Compound	Symmetry	System	Method	Remark	Result	lab value
(310) orthorhombic Na<sub>2</sub>SnTe<sub>2</sub>S surface	Cmc2<sub>1</sub>, #36	-	r²SCAN+rVV10	perhaps lowered by a distortion	surface energy 0.23 J m⁻²	-
LiBe4H4(BH4)5	P-4	-	DFT-r2SCAN	-	average volume per atom 10.8 A^3/atom	-
tetragonal Mn<sub>2</sub>IrPd<sub>4</sub>Zn<sub>5</sub>	P4/mmm, #123	-	DFT-r2SCAN	-	net magnetization 0.00 Bohr magnetons per atom	-
trigonal CaTi<sub>2</sub>CN<sub>2</sub>	P-3m1, #164	-	DFT-r2SCAN	-	shear modulus 161 GPa; Young's modulus 385 GPa	-
tetragonal GeMo<sub>2</sub>N<sub>4</sub>	I-4m2, #119	-	DFT-r2SCAN	-	average volume per atom 10.0 A^3/atom	-
orthorhombic FePO<sub>4</sub>	C222<sub>1</sub>, #20	-	r²SCAN+U	-	largest site-resolved magnetic moment 3.85 μB; saturation magnetisation μ_0M_s 0.00 T; energy change from FM to the most stable non-FM ordering -16 meV per magnetic atom	FePO4 (Pnma): ordered moment 4.15 μB (for Fe, at 2 K, by neutron diffraction, on a powder)
rhombohedral Sb<sub>2</sub>Te<sub>3</sub>	R-3m, #166	no spin	r²SCAN+rVV10	-	average volume per atom 32.8 A^3/atom	Sb2Te3 (R-3m): volume 31.97 Å³/atom (302 K, diffraction)
LaVF7	P21/c	-	r²SCAN+U+rVV10	the magnetic order is undecided	net magnetization 0.11 Bohr magnetons per atom	-
CrNbWO6	P42nm	-	r²SCAN+U	-	ΔH<sub>f</sub> -2.47 eV per atom	-
orthorhombic MgNiMnO<sub>4</sub>	Cmmm, #65	-	r²SCAN+U	-	ΔH<sub>f</sub> -2.05 eV per atom	-
triclinic Cu<sub>5</sub>NbO<sub>4</sub>	P1, #1	-	DFT-r2SCAN	-	net magnetization 0.00 Bohr magnetons per atom	-
Sc2V5Co6Sb7	I-4m2	-	DFT-PBEsol	-	average volume per atom 17.0 A^3/atom	-
orthorhombic NdCr<sub>2</sub>Fe<sub>2</sub>Al<sub>8</sub>	Fmmm, #69	-	DFT-r2SCAN	4f moments left out	magnetic-moment-induced volume change ΔV/V 6.08 %; Σ<sub>M</sub> 1.33 %	-
orthorhombic Ga<sub>3</sub>Se<sub>4</sub>	Pnma, #62	-	r²SCAN+rVV10	-	ΔH<sub>f</sub> -0.67 eV per atom	-
Sr₂YMn₂FeO₉	P2₁/c, no. 14	-	r²SCAN+U	-	incompressibility 182 GPa	-
SrHgSb2O7	Imma	-	G₀W₀@r²SCAN, before the exciton	-	calculated QP gap E<sub>g</sub> (G₀W₀, no e–h interaction) 3.23 eV	-
cubic CuAt	F-43m, #216	-	DFT-r2SCAN	-	average volume per atom 30.3 A^3/atom	-
rhombohedral V<sub>3</sub>Cr<sub>3</sub>Ge<sub>2</sub>	R3m, #160	-	DFT-r2SCAN	-	average volume per atom 13.4 A^3/atom	-
tetragonal Ni<sub>2</sub>PdCu<sub>2</sub>	I4/mmm, #139	-	DFT-r2SCAN	-	incompressibility 186 GPa	-
cubic LiV<sub>3</sub>O<sub>4</sub>	I4<sub>1</sub>32, #214	-	DFT-r2SCAN	-	crystal density 5.04 g cm⁻³; cohesive energy E<sub>c</sub> 5.78 eV per atom; D(E<sub>F</sub>) 0.197 per eV per atom	-
orthorhombic ordered Hg<sub>0.5</sub>Zn<sub>0.5</sub>S	Pna2<sub>1</sub>, #33	light: 638, lifetime: 1, gap: HSE06, bands: semilocal, shift: 0.08	a photovoltaic cell's simulation (drift-diffusion from r²SCAN+rVV10 and HSE06, with an input set by hand)	with an input set by hand	laser power converter efficiency at a wavelength of 638 nm 51.9 %; PV cell open circuit voltage under laser light (λ = 638 nm) 1.38 V; short-circuit current density J<sub>sc</sub> normalized to laser irradiance at 638 nm 494 mA/W; fill factor under 638 nm laser illumination 76 %	-
monoclinic ordered Ta<sub>2.5</sub>Nb<sub>0.5</sub>C<sub>2</sub>	C2/m, #12	-	r²SCAN+DMFT at 600 K with a fixed double counting	-	relative DMFT spectral weight of the magnetic ions at the poorer gap edge (taken as 0 for no gap or a gap set by a wide band) 0.00 %	-
orthorhombic BaTa<sub>3</sub>Zn<sub>5</sub>	Pmma, #51	-	DFT-r2SCAN	the magnetic order is undecided	net magnetization 0.01 Bohr magnetons per atom	-
orthorhombic CoPd<sub>5</sub>Si<sub>3</sub>	Amm2, #38	-	DFT-PBEsol	-	average volume per atom 13.5 A^3/atom	-